Simulation summary

ZrRaS3 (space group I4/mcm)
functional: r2SCAN+rVV10
cell volume per atom: 25.5 Å³/atom

MoAgCsO4 (space group I-4)
functional: r2SCAN
cell volume per atom: 22.0 Å³/atom

CsCl-type SnSb (space group Pm-3m)
functional: r2SCAN
cell volume per atom: 27.1 Å³/atom
experiment: SnSb (Fm-3m): volume 28.79 Å³/atom (diffraction)

Ru2BeSi (space group Fm-3m)
functional: r2SCAN
cell volume per atom: 11.5 Å³/atom

Zr3AsSe3 (space group Cm)
functional: r2SCAN
cell volume per atom: 23.1 Å³/atom

ScZrP (space group Pnma)
functional: r2SCAN
cell volume per atom: 18.3 Å³/atom

Ga5NiSc (space group P4/mmm)
functional: r2SCAN
cell volume per atom: 15.9 Å³/atom

K2BeTe2 (space group Ibam)
functional: r2SCAN+rVV10
cell volume per atom: 32.3 Å³/atom

LuBa2RbS4 (space group Cmmm)
functional: r2SCAN+rVV10
cell volume per atom: 29.3 Å³/atom

Mg3Ti5C2O4 (space group R3m)
functional: r2SCAN
cell volume per atom: 10.9 Å³/atom

tetragonal GeO2
functional: PBE0
cell volume per atom: 9.3 Å³/atom
experiment: volume 9.26 Å³/atom (diffraction)

Cs2Te2 (space group Immm)
functional: r2SCAN+rVV10
cell volume per atom: 54.1 Å³/atom

defect chalcopyrite Al2HgS4
functional: r2SCAN
cell volume per atom: 22.8 Å³/atom
experiment: volume 22.07 Å³/atom (diffraction)

PdYPb2O6 (space group Cmmm)
functional: r2SCAN
cell volume per atom: 14.4 Å³/atom

Cu4La5P4O4Cl2 (space group I4/mmm)
functional: r2SCAN
cell volume per atom: 17.8 Å³/atom

UHg2O4 (space group P2/m)
functional: r2SCAN+rVV10
cell volume per atom: 17.0 Å³/atom

LuHSe (space group P-6m2)
functional: r2SCAN
cell volume per atom: 15.6 Å³/atom

Pb3Sb2Te6 (space group C2/m)
functional: r2SCAN+rVV10
cell volume per atom: 35.0 Å³/atom

Sn2Zr (space group Fddd)
functional: r2SCAN+rVV10
cell volume per atom: 22.5 Å³/atom

Li2B3N3I2 (space group P321)
functional: rev-vdW-DF2
cell volume per atom: 17.9 Å³/atom

HgNaAs (space group P4/nmm)
functional: r2SCAN
cell volume per atom: 23.9 Å³/atom

Ga2InAsP2 (space group Cm)
functional: r2SCAN+rVV10
cell volume per atom: 22.6 Å³/atom

TaAuS2 (space group P-6m2)
functional: r2SCAN
cell volume per atom: 18.6 Å³/atom

NaAuSe (space group Cmcm)
functional: r2SCAN+rVV10
cell volume per atom: 23.9 Å³/atom

In6Pb3Sr2Te5 (space group P4/mmm)
functional: r2SCAN+rVV10
cell volume per atom: 32.3 Å³/atom

LuLiCs2Br6 (space group P-3m1)
functional: PBEsol
cell volume per atom: 32.8 Å³/atom

RbCsSeO4 (space group P-3m1)
functional: r2SCAN
cell volume per atom: 20.8 Å³/atom

KAu (space group Fm-3m)
functional: HSE06
cell volume per atom: 40.0 Å³/atom

RbBr3 (space group I4/mcm)
functional: r2SCAN
cell volume per atom: 37.9 Å³/atom

Li2Ag2Al (space group R-3m)
functional: r2SCAN
cell volume per atom: 15.7 Å³/atom

InOCl (space group Pmmn)
functional: optB86b-vdW
cell volume per atom: 19.7 Å³/atom

RhRb2Cl4F (space group P4/mmm)
functional: r2SCAN+rVV10
cell volume per atom: 26.8 Å³/atom